Calculated properties

DFT-r2SCAN gives MoO2 (P42/mnm) (at the lattice parameters of PbO2) a lowest optical phonon at the zone centre (negative if imaginary) of -135.5 cm⁻¹.
HSE06@PBE gives K2CaH2Cl2 (P4/mmm) a calculated band gap of 4.8 eV.
HSE06@PBE predicts that a freestanding sheet of ordered Hf0.5Zr0.5Se2 (strained +2% along both in-plane axes) has an electron affinity of 4.6 eV.
DFT (LDA) gives BaCaSn2O6 (Pm) a density of 6.347 g/cm³, a mean distance to the nearest neighbour of 2.139 Å, a lattice constant a of 4.063 Å, a lattice constant b of 5.731 Å, a lattice constant c of 5.740 Å and a β of the conventional cell of 90.72 °.
MACE-MPA-0+D3(BJ) (machine-learned potential) gives Ga4AlAs5 (I-4m2) a formation energy of -0.3 eV/atom.
PBE+D3(BJ) gives ordered Hf0.5Ti0.5I4 (P2) (+0.5% [100] uniaxial strain) a lattice constant a of 6.924 Å, a lattice constant b of 8.221 Å, a lattice constant c of 7.059 Å, a density of 5.407 g/cm³, a mean distance to the nearest neighbour of 2.709 Å and a shortest distance from Ti to its first shell of neighbours of 2.579 Å.
PBE+D3 predicts that Cu2NI (C2) has a density of states within about 0.2 eV of the Fermi level of 0.725 states/eV per atom and a mean Fermi velocity of 3.231 10⁵ m/s.
rVV10 predicts that γ-InSe (R3m) (remark: without LO-TO splitting) has a highest zone-center phonon frequency of 211 cm-1. Experimentally, it has a highest zone-centre phonon of 227 cm⁻¹ (gamma (layered), Raman).
optB88-vdW gives Pt3PdGeSi3 (Pm) a density of states within about 0.2 eV of the Fermi level of 0.264 states/eV per atom.
DFT (LDA) gives Sn2GeSi (Pmm2) (+1% biaxial strain in the (001) plane) a volume of 27 Å³/atom.
mBJ predicts that BaSrHf2O6 (Amm2) ((001) biaxial strain, ε∥ = +2%, ε⊥ = 0) (remark: doubtful) has a hole mass (harmonic mean over directions) of 1.500 m_e.
PET-OMAD-S (machine-learned potential) gives TiNbN2 (P-6m2) a shear modulus (Hill average) of 145.4 GPa, a Young's modulus (Hill average) of 370.3 GPa, an elastic constant C11 of 491.3 GPa, an elastic constant C12 of 169.9 GPa, an elastic constant C13 of 157.2 GPa and an elastic constant C33 of 503.3 GPa.